The (100) surface of Ba3SrBi2 (Immm) (10.6 Å film) was studied in DFT (PBEsol), where its specific surface energy equals 0.5 J/m^2. a (110)-oriented zinc blende InN surface (14.3-Å-thick slab) was studied in r2SCAN+rVV10, where its ionisation energy equals 5.4 eV. Within DFT (PBEsol), V_P^{0} (site 1 of 5) in monoclinic In2GaAl2P5 (Cm, No. 8) (30 atoms/cell) (remark: doubtful: the moment doesn't fit the electron count, so bands are partly filled on this k-mesh) is found to have a cell spin magnetic moment of 0.507 Bohr magnetons and a max. atomic spin moment m_s of 0.056 Bohr magnetons. Within DFT (PBEsol), a (11-20)-oriented hexagonal diamond Si surface (P63/mmc, No. 194) (H-terminated 5.7 Å slab) is found to have a z_max − z_min of the non-H nuclei in the slab of 3.796 Å and a minimum interatomic distance excluding H atoms of 2.342 Å. a (11-20)-oriented WC-type NbN surface (P-6m2, No. 187) (5.9-Å-thick slab) was studied in r2SCAN+rVV10 (remark: doubtful: it includes the strain energy of another functional's geometry), where its specific surface energy equals 3.5 J/m^2. a (11-20)-oriented trigonal CdSiCS surface (P3m1, No. 156) (6.7-Å-thick slab) was studied in DFT (PBEsol), where its calculated band gap E_g equals 1.0 eV. Sc2S2Se (I-4m2) was studied in DFT-LDA (remark: without LO-TO splitting), where its top zone-centre optical mode equals 387 cm^-1. monoclinic Na4SiGeS4O2 (Cm, No. 8) was studied in DFT (PBEsol), where its m_h* (harmonic average over directions) equals 1.797 m_e. a (001)-oriented monoclinic ScBN2 surface (C2/m, No. 12) (9.8-Å-thick slab) was studied in SevenNet-0 (machine-learned potential), where its specific surface energy equals 0.7 J/m^2. Within r2SCAN meta-GGA, a (100)-oriented tetragonal BSbO4 surface (I-4, No. 82) (7.2-Å-thick slab) is found to have a specific surface energy of 1.3 J/m^2. Within DFT (PBEsol), a (11-20)-oriented hexagonal Lu surface (P63/mmc, No. 194) (6.9-Å-thick slab) is found to have a work function of 3.1 eV. Experiment gives Lu (P63/mmc) a work function of 3.3 eV (experimental value quoted from Michaelson's 1977 compilation). The (0001) surface of In (P63/mmc) (8.1 Å film) was studied in rSCAN (remark: doubtful: it includes the strain energy of another functional's geometry), where its specific surface energy equals 0.3 J/m^2. Experiment gives In (I4/mmm) a mean surface energy of 0.63 J/m² (generally measured just below the melting point). Within DFT (PBEsol), tetragonal CoRuSi4 (P4/mmm, No. 123) is found to have an atomic volume of 14 Å³ per atom. Within r2SCAN meta-GGA, V_Cd^{0} (3-fold site) in rhombohedral RbCd4As3 (R-3m, No. 166) (32 atoms/cell) is found to have an average DOS within approximately ±0.4 eV of the Fermi level of 0.224 states/eV per atom. a (11-20)-oriented ferroelectric LiNbO3 surface (7.7-Å-thick slab) was studied in DFT (PBEsol), where its mean nearest-neighbor separation equals 1.878 Å, its film thickness t from the outermost nuclear positions equals 7.937 Å and its shortest interatomic distance equals 1.761 Å. V_Ge^{0} (site 3 of 11) in trigonal PbGe11 (P3m1, No. 156) (48 atoms/cell) was studied in DFT (PBE) (remark: doubtful), where its average DOS within approximately ±0.4 eV of the Fermi level equals 0.210 states/eV per atom. Within DFT (PBEsol), a (110)-oriented tetragonal MnNiAl2 surface (P4/mmm, No. 123) (9.9-Å-thick slab) is found to have a magnetic moment of 0.6 μB/atom. monoclinic Sn3S2Se4 (C2/m, No. 12) was studied in DFT-LDA, where its atomic volume equals 24 Å³ per atom. Within MACE-MPA-0 (machine-learned potential), rhombohedral ZnSnO3 (R32, No. 155) is found to have a compression modulus of 157 GPa. Ag_K in rhombohedral KSbO3 (R-3, No. 148) (on 1 of 8 sublattice sites) was studied in DFT (PBEsol), where its calculated width of the largest electronic gap close to E_F equals 1.889 eV and its calculated HOMO-LUMO energy gap ΔE_HL equals 1.889 eV. Within GFN1-xTB (tight binding), a neutral S-on-Se antisite in a sheet of PtSSe (36-atom cell) is found to have a calculated width of the largest electronic gap close to E_F of 1.259 eV and a calculated HOMO-LUMO energy gap ΔE_HL of 1.259 eV. In_Ti in orthorhombic BaSrTi2O6 (Amm2, No. 38) (on 1 of 6 sublattice sites) was studied in r2SCAN meta-GGA, where its unit cell dimension a equals 7.989 Å, its b-axis length equals 5.672 Å, its c-axis length equals 5.674 Å, its average bond length at the dopant site (6 nearest neighbors) equals 2.124 Å and its change in cell volume per atom equals 3.207 %. Within DFT (PBEsol), a (11-20)-oriented trigonal ordered Cd0.5Zn0.5Te surface (P3m1, No. 156) (6.6-Å-thick slab) is found to have an ionisation energy of 5.5 eV. Within PET-OMat-S (machine-learned potential), Li_i^{0} in tetragonal BaLiAgGeSe4 (I-4, No. 82) (pure-element reservoirs, 32-atom supercell) is found to have a defect formation energy of -0.9 eV.